Computed values

With r2SCAN, we obtain for Th₃NiRh₂ (Cmcm) a volume per atom of 22.8 Å^3/atom.
Calculations on CoScN₂ (R-3m) with r2SCAN yield a mass density of 5.95 g/cm3, a formation energy ΔE_cp relative to the most competing phases of 92 meV per atom and an atomisation energy per atom of 5.58 eV per atom.
With HSE06, we obtain for TlSrTaO₄ (Cmcm) a volume per atom of 14.9 Å^3/atom.
Calculations on potassium ferrite (I-42d) with r2SCAN yield a net magnetic moment μ of 0.00 μB/atom.
Calculations on Rh₆Si₂B (P-62m) with r2SCAN yield a net magnetic moment μ of 0.00 μB/atom.
With r2SCAN, we obtain for manganese(III) phosphate (C2/c) a volume per atom of 11.0 Å^3/atom.
Calculations on CaMgZn4N4 (P-3m1) with HSE06 yield a volume per atom of 11.6 Å^3/atom.
With r2SCAN, we obtain for FePt₂Zn (P4/mmm) a largest local moment of 3.41 Bohr magnetons, a magnetization of 0.00 T, an absolute DOS spin polarization at E_F of 0.0 % and a FM stabilisation energy against the most favourable competing order of -71 meV per magnetic atom.
Calculations on tungsten disulfide (P6₃/mmc) with PBE yield a volume per atom of 21.8 Å^3/atom. Measurements on WS2 (R3m) find a volume of 17.74 Å³/atom (diffraction).
With r2SCAN+rVV10, we obtain for CsMnScTe3 (Cmcm) a net magnetic moment μ of 0.00 μB/atom.
Calculations on CaBe₂N₂ (P-3m1) (compare: structure) with PBE yield a volume per atom (PBE) of 9.23 Å^3/atom and an energy of formation calculated with the PBE functional of -1.001 eV per atom. In experiments on CaBe2N2 (I4/mcm), the volume is 10.64 Å³/atom (diffraction).
With r2SCAN+U, we obtain for LiNi2O4 (R-3m) a mass density of 4.78 g/cm3 and a formation energy ΔE_cp relative to the most competing phases of 22 meV per atom.